According to r2SCAN+D3(BJ), HfTaS2Se2 in C2/m has a mean atomic volume of 22.2 Å3/atom.
At the r²SCAN level, AlAu3O6 in C2/m, No. 12 shows a mean atomic volume of 12.2 Å3/atom.
At the GGA-PBEsol level, WPtNi2Ge2 in P4mm, No. 99 shows a mean atomic volume of 13.5 Å3/atom.
At the HSE level, NiAs-type magnesium telluride in P63/mmc, No. 194 (+1.5% biaxial strain in the (0001) plane) shows a mean atomic volume of 26.6 Å3/atom. Measurements on unstrained MgTe (P63mc) find a volume of 32.42 Å³/atom (diffraction).
According to r²SCAN, In4N2PAs in Pmm2, No. 25 has a mean atomic volume of 20.8 Å3/atom.
According to optPBE-vdW, Sn2GeSe6 in R-3, No. 148 has a mean atomic volume of 26.6 Å3/atom.
According to rev-vdW-DF2, TaZr2S2Se4 in P3m1 has a mean atomic volume of 23.5 Å3/atom.
According to SevenNet-0 (machine-learned potential), Zr6CrAs2 in P-62m, No. 189 (at 20 GPa) has a mean atomic volume of 17.6 Å3/atom.
According to EAM (force field), FePt3Pd12 in P4/mmm, No. 123 (at 2.5 GPa) has a mean atomic volume of 14.3 Å3/atom.
According to GGA-PBEsol, BaRu2SiP in I4mm, No. 107 has a mean atomic volume of 19.3 Å3/atom.
According to r2SCAN+rVV10, ZrTi3Co2Pb2 in Pm has a mean atomic volume of 18.2 Å3/atom.
At the MACE-MPA-0+D3(BJ) (machine-learned potential) level, γ-selenium dioxide in Pmc21, No. 26 shows a mean atomic volume of 14.4 Å3/atom. In the lab, SeO2 (P42/mbc) shows a volume of 14.65 Å³/atom (173 K, diffraction).
According to SevenNet-0+D3(BJ) (machine-learned potential), C2H2N6O4 in P21/c (at 1.5 GPa) has a mean atomic volume of 10.5 Å3/atom. Experiment gives C2H2N6O4 (P21/c) at ambient pressure a volume of 11.47 Å³/atom (293 K, diffraction).
According to CHGNet 0.3.0 (machine-learned potential), Y5LiIn4 in P4/mmm, No. 123 (at 1 GPa) (remark: doubtful: it relaxed to a cell whose proportions differ from the given one's by over 8%) has a mean atomic volume of 26.0 Å3/atom.
According to PET-OMat-S (machine-learned potential), gadolinium niobate in C2/c, No. 15 (+1% uniaxial strain along [010]) has a mean atomic volume of 13.2 Å3/atom.
At the HSE level, SrAg2Sn2 in Pmmn, No. 59 shows a mean atomic volume of 25.8 Å3/atom. Experimentally, SrAg2Sn2 (I4/mmm) has a volume of 25.58 Å³/atom (diffraction).
According to GGA-PBEsol, La2FeSn in Pnma, No. 62 has a mean atomic volume of 26.5 Å3/atom.
At the BLYP level, Ca2Pd2Zn in Immm, No. 71 shows a mean atomic volume of 22.5 Å3/atom.
According to N12, BaPdO3 in P63/mmc has a mean atomic volume of 14.6 Å3/atom.
At the HSE level, PbZn3Se3Te in Imm2, No. 44 shows a mean atomic volume of 27.4 Å3/atom.
According to HSE, Ag2MgI4 in Cmmm, No. 65 has a mean atomic volume of 32.7 Å3/atom.
At the GGA-PBEsol level, Pd3Fe7 in C2/m, No. 12 (no spin) shows a mean atomic volume of 11.3 Å3/atom.
According to GGA-PBEsol, Li2Ti7Nb6O30 in P3 has a mean atomic volume of 11.8 Å3/atom.
At the r2SCAN+D3(BJ) level, NbMoS4 in R3m, No. 160 (at 3 GPa) shows a mean atomic volume of 17.5 Å3/atom.